Calculated properties

- tetragonal strontium molybdate: r2SCAN+D3(BJ)-ATM E_form -2.79 eV atom⁻¹; vs experiment: formation enthalpy -370 kcal/mol (298 K)
- monoclinic NaBO2 (sodium metaborate) (#9): MACE-MPA-0 (machine-learned potential) lowest q = 0 optical phonon frequency ν_opt (minus sign if imaginary) 61.86 cm^-1
- tetragonal Sc2ZrAlC (#123): MACE-MPA-0 (machine-learned potential) mean atomic volume 18.2 Å^3/atom
- rhombohedral SrSnSe2 (#166): BEEF-vdW E_form -1.26 eV atom⁻¹
- Sn3Se4Te2 (P-3m1): r2SCAN+rVV10 mean atomic volume 28.3 Å^3/atom
- brookite TiO2 (Pbca): r2SCAN+D3(BJ)-ATM lowest q = 0 optical phonon frequency ν_opt (minus sign if imaginary) 125.1 cm^-1, mean electronic dielectric constant ε_∞ 6.367, mean long-wavelength refractive index 2.523; vs experiment: refractive index 2.6 (brookite, at 500 nm); TiO2 (rutile, P42/mnm): electronic permittivity 7.37 (weighted mean over directions)
- 8H-silicon carbide: GGA-PBEsol (remark: without LO-TO splitting) highest Γ-point phonon frequency 941 cm^-1; vs experiment: SiC (3-layer polytype, F-43m): highest zone-centre phonon 795 cm⁻¹ (Raman)
- orthorhombic NbCo5 (#65): r²SCAN density 9.169 g/cm^3, average nearest-neighbor distance 2.458 angstrom, lattice parameter a 3.561 angstrom, unit-cell edge length b 11.02 angstrom, lattice constant c 3.577 angstrom, Co-site bond length averaged over the 12 nearest neighbours 2.541 angstrom